Simulation summary

cubic barium dichloride was studied in PBE+D3(BJ), where its calculated smallest direct gap equals 5.599 eV.
An ultrathin sheet of SrSnO₂ was studied in DFT-PBEsol, where its calculated smallest direct gap equals 1.298 eV.
trigonal MgHg₂S₃ (space group No. 156) was studied in GW (G0W0 from PBE), where its calculated smallest direct gap equals 0.767 eV.
tetragonal Pb₃HfSnO₇ (space group No. 107) was studied in DFT-PBE, where its calculated smallest direct gap equals 2.030 eV.
cubic lead(II) zirconate (space group No. 221) (pressure: 2 GPa) was studied in HSE06@PBE, where its calculated smallest direct gap equals 3.496 eV.
SnWO5 (space group Pm) was studied in DFT (LDA), where its calculated smallest direct gap equals 0.817 eV.
Within DFT-PBE, In4Al4P4Sb3As (space group R3m) (-0.5% biaxial strain in the (0001) plane) is found to have a calculated smallest direct gap of 0.227 eV.
monoclinic GeZr₂O₆ (space group No. 5) was studied in r2SCAN0, where its calculated smallest direct gap equals 7.163 eV.
Within DFT-PBE, lithium niobate-type zinc metagermanate is found to have a calculated smallest direct gap of 1.120 eV.
Within AM05, rhombohedral ordered Mg₀.₅Hg₀.₂₅Zn₀.₂₅Te (space group No. 160) is found to have a calculated smallest direct gap of 0.559 eV.
hexagonal arsenic(V) fluoride (space group No. 194) was studied in rev-vdW-DF2, where its calculated smallest direct gap equals 4.431 eV.
rhombohedral PbSnAs₂ (space group No. 160) was studied in PBE+D3(BJ) (remark: doubtful: the gap is so narrow that the bands may be crossed or inverted), where its calculated smallest direct gap equals 0.307 eV.
GeBi3SbTe7 (space group P3m1) (+2.4% biaxial strain in the (0001) plane) was studied in r2SCAN+rVV10, where its calculated smallest direct gap equals 0.489 eV.
A-type lanthanum sesquioxide was studied in GW (G0W0 from PBE), where its calculated smallest direct gap equals 5.574 eV. As measured, La2O3 (C-form, Ia-3) has an optical gap of 5.6 eV (film, onset of strong absorption, UV absorption edge).
Within GW (G0W0 from PBE), trigonal CaMg₂Sb₂ (space group No. 164) (uniaxial strain ε = +2.4% along [11̄00]) is found to have a calculated smallest direct gap of 1.825 eV.
monoclinic ScGa₂Y₃N₆ (space group No. 8) was studied in DFT-HSE06, where its calculated smallest direct gap equals 2.853 eV.
Within HSEsol, rhombohedral K₂Li₂AsBr (space group No. 160) is found to have a calculated smallest direct gap of 0.864 eV.
tetragonal scandium orthoniobate (space group No. 115) was studied in GW (G0W0 from PBE), where its calculated smallest direct gap equals 3.246 eV. Experiment gives ScNbO4 (monoclinic wolframite-type, P2/c) a band gap of 4.8 eV (powder, UV-vis diffuse reflectance).
Within HSE06@PBE, an ultrathin sheet of moly disulfide (uniaxially strained in-plane by -1.6%, normal to a shortest lattice vector) is found to have a calculated smallest direct gap of 2.474 eV.
Within PBE0@PBE, monoclinic SnSi₂O₆ (space group No. 5) (pressure: 8 GPa) is found to have a calculated smallest direct gap of 6.019 eV.
orthorhombic boron monophosphide (space group No. 42) was studied in optB88-vdW (remark: doubtful: the gap is so narrow that the bands may be crossed or inverted), where its calculated smallest direct gap equals 0.935 eV. When BP (F-43m) is measured, the smallest direct gap is 4.25 eV (film, photo- and electroreflectance).
wurtzite zinc monosulfide was studied in GW (G0W0 from PBE), where its calculated smallest direct gap equals 3.211 eV. Experiment gives it a band gap of 3.89 eV (2H).
cubic strontium zirconium trioxide (space group No. 221) (fixed SrTiO₃ cell) was studied in GW (G0W0 from LDA), where its calculated smallest direct gap equals 5.508 eV.
monoclinic dicalcium germanate (space group No. 14) was studied in LAK, where its calculated smallest direct gap equals 4.718 eV.
wurtzite aluminium arsenide was studied in revPBE+D3, where its calculated smallest direct gap equals 1.828 eV. Experiment gives AlAs (zinc blende, F-43m) a smallest direct gap of 3.03 eV (300 K).
Within PBE0@PBE, wurtzite gallium mononitride ((0001) biaxial strain, ε = +1.5%) is found to have a calculated smallest direct gap of 3.374 eV. Experiment gives unstrained GaN (2H, P63mc) a band gap of 3.44 eV (direct).
A sheet of WMoS4 (-0.75% uniaxial strain in its plane, at right angles to a shortest lattice vector) was studied in DFT-HSE06, where its calculated smallest direct gap equals 2.243 eV.
monoclinic Pb₂HfGeN₄ (space group No. 8) (uniaxial strain ε = +1% along [100]) was studied in HSE06@PBE, where its calculated smallest direct gap equals 3.087 eV.
h-ScN (space group P63/mmc) was studied in GW (G0W0 from PBE), where its calculated smallest direct gap equals 2.228 eV. In the lab, ScN (rock-salt, Fm-3m) shows a smallest direct gap of 2.1 eV.
trigonal ordered In₀.₅Al₀.₅N (space group No. 156) (uniaxial strain ε = +3% along [0001]) was studied in PBE0@PBE, where its calculated smallest direct gap equals 2.121 eV. Experimentally, In0.5Al0.5N (alloy, wurtzite, P63mc) has an optical gap of 2.56 eV (film, sputtered on sapphire, degenerate n-type 10^20-10^21 cm-3, Burstein-Moss shifted).
Within GW (G0W0 from PBE), anatase hafnium(IV) oxide is found to have a calculated smallest direct gap of 6.639 eV. Measurements on HfO2 (phase not stated) find a smallest direct gap of 5.9 eV.
trigonal ordered In₀.₅Ga₀.₅N (space group No. 156) ((0001) biaxial strain, ε = -1%) was studied in HSE06@PBE, where its calculated smallest direct gap equals 1.184 eV. Measurements on In0.5Ga0.5N (alloy, wurtzite, P63mc) find a band gap of 1.75 eV (film, 295 K, optical absorption).